With r2SCAN+rVV10, we obtain for GeTa10Mo6Se31 (R3m) (remark: the magnetic order is undecided) a largest atomic moment of 0.32 μB, a magnetisation of 0.00 T, a size of the spin polarisation at Fermi level of 4 % and a lead of parallel spins over the best other order of -3 meV per magnetic atom.
With DFT (r2SCAN), we obtain for orthorhombic As2Ge2Ni3Rh3 (Amm2) a density of 8.55 g/cm³, a cohesive energy of 4.74 eV/atom and a states at Fermi level of 0.389 per eV per atom.
Calculations on orthorhombic Na4TiO4 (sodium titanium oxide) (Cmcm) with PBE0 yield a calculated band gap of 5.58 eV.
Calculations on monoclinic Ag4Ru4O13 (silver ruthenium oxide) (P2/c) with DFT (r2SCAN) (remark: the magnetic order is undecided) yield a net magnetic moment of 0.00 μB per atom.
Calculations on the (001) surface of orthorhombic Ni29Al5P5 (nickel aluminum phosphide) (Pmmm) with DFT (r2SCAN) yield a work function of 5.31 eV.
With hybrid DFT (HSE06), we obtain for Ca2AsI (R-3m) a calculated least direct gap of 2.56 eV.
Calculations on hydrogen at an interstitial site in monoclinic Cd2Li3O6Sb (C2/m) with the study of a defect in DD-RSH-CAM (with r2SCAN's lattice and size correction) yield a formation energy of interstitial H⁺ at the valence-band top, from H2 gas, by DD-RSH-CAM of -2.87 eV.
Calculations on monoclinic Sc7In3S12 (scandium indium sulfide) (Cm) with r2SCAN+rVV10 yield a volume of 22.7 Å³ per atom.
Calculations on tetragonal AsCr3N (I4/mcm) with DFT (r2SCAN) (remark: the magnetic order is undecided) yield a largest atomic moment of 2.56 μB, a magnetisation of 0.21 T, a size of the spin polarisation at Fermi level of 13 % and a lead of parallel spins over the best other order of -255 meV per magnetic atom.
Calculations on double perovskite Ca2LuO6Sb with DFT (r2SCAN) yield a formation energy of -2.95 eV per atom.
With r2SCAN+U, we obtain for a neutral Si vacancy in Ca7Mn8Si17O48 (P1) a change of the net moment by a vacancy of -2 μB.
With DFT (r2SCAN), we obtain for rhombohedral Lu2O5Se2Ti2 (R3m) an elongation of the equilibrium shape of 1, a flatness of the equilibrium shape of 10.91 and a share of the equilibrium shape on its main form of face of 86 %.
With an optimally tuned hybrid (PBE-based), we obtain for Cs6RbSiAs7S15 (P1) a tuned share of exact exchange at short range of 30.4 % and a spread of the Wannier function that it's tuned on of 2.55 Å².
Calculations on orthorhombic BaF2 (Pnma) with DFT (r2SCAN) yield a volume of 17.9 Å³ per atom. Experimentally, BaF2 (Fm-3m) has a volume of 19.86 Å³/atom (diffraction).
Calculations on cubic Zn31SnTe32 (zinc tin telluride) (P-43m) with r2SCAN+rVV10 yield a density of 5.66 g/cm³, an energy above competing phases of 24 meV/atom and a cohesive energy of 2.62 eV/atom.
Calculations on the (101) surface of BeCO3 (I41/acd) with r2SCAN+rVV10 yield a semilocal ionisation energy of 9.04 eV and a semilocal electron affinity of 2.41 eV.
Calculations on Ga2Te3 (I-42d) with r2SCAN+rVV10 yield a calculated band gap of 0.84 eV. Experimentally, Ga2Te3 (defect zincblende, F-43m) has a band gap of 1.35 eV.
Calculations on LiNiSn (P63/mmc) with DFT (r2SCAN) yield a volume of 15.2 Å³ per atom.
With DFT (r2SCAN), we obtain for monoclinic SSc3Te(001) surface (P21/m) a work function of 2.68 eV.
With DFT (r2SCAN), we obtain for NaSr2Y3Ag3Te9 (Pnma) a formation energy of -1.28 eV per atom.
Calculations on AgPd7S8 (P2/m) with DFT (r2SCAN) yield a net magnetic moment of 0.00 μB per atom.
With DFT (r2SCAN), we obtain for trigonal Mn-Au-Sn compound MnAu3Sn4 (P3m1) a bulk modulus of 75 GPa.
Calculations on orthorhombic Fe3AlB4 (iron aluminum boride) (Pmmm) with DFT (r2SCAN) yield a formation energy of -0.18 eV per atom.
With r2SCAN+rVV10, we obtain for the (110) surface of GdAg12Cd11Ga12AsTe35 (Cm) a surface energy of 0.46 J/m².